LiMnAs in P4/nmm, #129 / PET-OMat-S (machine-learned potential) / cell volume per atom: 15.7 Å3/atom [measured: volume 18.72 Å³/atom (diffraction)]
BaSrZr2O6 in Amm2, -2.4% uniaxial strain along [001] / DFT (PBEsol) / lattice parameter a: 8.336 Å / lattice parameter b: 5.927 Å / c lattice constant: 5.753 Å / theoretical density: 5.882 g/cm^3 / average nearest-neighbor distance: 2.229 Å / smallest first-neighbour distance of zirconium: 2.059 Å